Computed values

ilmenite-type NiTiO$_3$ by r2SCAN+U => largest atomic moment 1.69 μB, magnetisation 0.00 T, lead of parallel spins over the best other order -2 meV per magnetic atom; vs measured: ordered moment 2.25 μB (powder, for Ni, neutron diffraction), saturation moment per atom 0.446 μB (in a saturating field, 1.5 K, pulsed-field magnetisation)
BaBi2Ru8O24 (space group P21/m) by r2SCAN+rVV10 => largest atomic moment 1.33 μB, magnetisation 0.00 T
GdSnTaO6 (space group Pna21) by r2SCAN meta-GGA (remark: the magnetic order is undecided) => largest atomic moment 6.88 μB, magnetisation 0.00 T, lead of parallel spins over the best other order -0.5 meV per magnetic atom
Co$_{15}$IrPt$_{56}$ (space group Cm) by r2SCAN meta-GGA => largest atomic moment 2.33 μB, magnetisation 0.53 T, size of the spin polarisation at Fermi level 16 %, lead of parallel spins over the best other order 4 meV per magnetic atom
LiGdSe$_2$ (space group R$\bar{3}$m) by r2SCAN+rVV10 => largest atomic moment 6.98 μB, magnetisation 0.00 T, lead of parallel spins over the best other order -1.4 meV per magnetic atom
Y$_2$Cu$_2$O$_5$ (space group Pm) by r2SCAN+U => largest atomic moment 0.63 μB, magnetisation 0.00 T, lead of parallel spins over the best other order -45 meV per magnetic atom
KTl3MnV2TeO12 (space group P1) by r2SCAN+rVV10 => largest atomic moment 2.52 μB, magnetisation 0.00 T, lead of parallel spins over the best other order -2 meV per magnetic atom
Y$_7$BeIr$_{16}$O$_{48}$ (space group P31m) by r2SCAN meta-GGA (remark: the magnetic order is undecided) => largest atomic moment 0.68 μB, magnetisation 0.09 T, lead of parallel spins over the best other order -7 meV per magnetic atom
Lu$_5$Co$_6$Ni$_5$ (space group R$\bar{3}$m) by r2SCAN meta-GGA (remark: the magnetic order is undecided) => largest atomic moment 1.85 μB, magnetisation 0.39 T, size of the spin polarisation at Fermi level 43 %, lead of parallel spins over the best other order 0.0 meV per magnetic atom
Pr$_3$Sm$_2$Ge$_3$ (space group P4/m) by r2SCAN meta-GGA (remark: 4f moments left out) => largest atomic moment 0.27 μB, magnetisation 0.15 T, size of the spin polarisation at Fermi level 40 %, lead of parallel spins over the best other order 4 meV per magnetic atom
Ni$_{24}$OsSi$_7$ (space group Pm$\bar{3}$m) by DFT (PBEsol) (remark: the magnetic order is undecided) => largest atomic moment 0.18 μB, magnetisation 0.00 T, size of the spin polarisation at Fermi level 0.00 %, lead of parallel spins over the best other order -1 meV per magnetic atom
Mn2Co3Al (space group Cmmm) by r2SCAN meta-GGA => largest atomic moment 2.95 μB, magnetisation 1.38 T, size of the spin polarisation at Fermi level 67 %, lead of parallel spins over the best other order 50 meV per magnetic atom
Nb$_2$S$_3$ (space group P$\bar{6}$m2) by r2SCAN meta-GGA => largest atomic moment 0.42 μB, magnetisation 0.00 T, size of the spin polarisation at Fermi level 0.00 %, lead of parallel spins over the best other order -12 meV per magnetic atom
BaAg$_7$FeV$_7$F$_{48}$ (space group Cm) by r2SCAN meta-GGA (remark: the magnetic order is undecided) => largest atomic moment 3.45 μB, magnetisation 0.05 T, lead of parallel spins over the best other order 0.0 meV per magnetic atom
La$_{15}$Al$_{16}$O$_{48}$ (space group R32) by r2SCAN meta-GGA (remark: the magnetic order is undecided) => largest atomic moment 0.09 μB, magnetisation 0.03 T, size of the spin polarisation at Fermi level 49 %, lead of parallel spins over the best other order 1 meV per magnetic atom
CaFeO$_4$ (space group I4$_1$/a) by r2SCAN+U => largest atomic moment 1.44 μB, magnetisation 0.00 T, lead of parallel spins over the best other order -11 meV per magnetic atom
NiGa$_2$Se$_4$ (space group P$\bar{3}$m1) by r2SCAN meta-GGA => largest atomic moment 1.33 μB, magnetisation 0.00 T, lead of parallel spins over the best other order -57 meV per magnetic atom
Ti13Sn8N7 (space group R-3m) by r2SCAN meta-GGA (remark: the magnetic order is undecided) => largest atomic moment 0.08 μB, magnetisation 0.03 T, size of the spin polarisation at Fermi level 2 %, lead of parallel spins over the best other order 0.0 meV per magnetic atom
CuMg$_6$Ni$_{11}$O$_{18}$ (space group P1) by r2SCAN+U => largest atomic moment 1.67 μB, magnetisation 0.04 T
ZrMo$_3$Co$_3$NiSi$_4$ (space group P1) by r2SCAN meta-GGA => largest atomic moment 0.62 μB, magnetisation 0.00 T, size of the spin polarisation at Fermi level 0.00 %, lead of parallel spins over the best other order -5 meV per magnetic atom
Co15Ru15In2Al28 (space group P4/mmm) by r2SCAN meta-GGA => largest atomic moment 1.02 μB, magnetisation 0.00 T, size of the spin polarisation at Fermi level 0.00 %, lead of parallel spins over the best other order -26 meV per magnetic atom
La$_{16}$Ni$_7$CrO$_{24}$F$_{16}$ (space group P$\bar{1}$) by r2SCAN+U (remark: the magnetic order is undecided) => largest atomic moment 3.07 μB, magnetisation 0.08 T, lead of parallel spins over the best other order -51 meV per magnetic atom
Pr2Br5 (space group P21/m) by r2SCAN+rVV10 (remark: 4f moments left out; the magnetic order is undecided) => largest atomic moment 0.18 μB, magnetisation 0.00 T, lead of parallel spins over the best other order -1 meV per magnetic atom
Fe$_2$MnGe (space group P4/mmm) by r2SCAN meta-GGA => largest atomic moment 2.84 μB, magnetisation 1.76 T, size of the spin polarisation at Fermi level 24 %, lead of parallel spins over the best other order 44.5 meV per magnetic atom; vs measured: Fe2MnGe (hexagonal DO19, P63/mmc): saturation moment per atom 1.255 μB (5 K, vibrating sample magnetometry)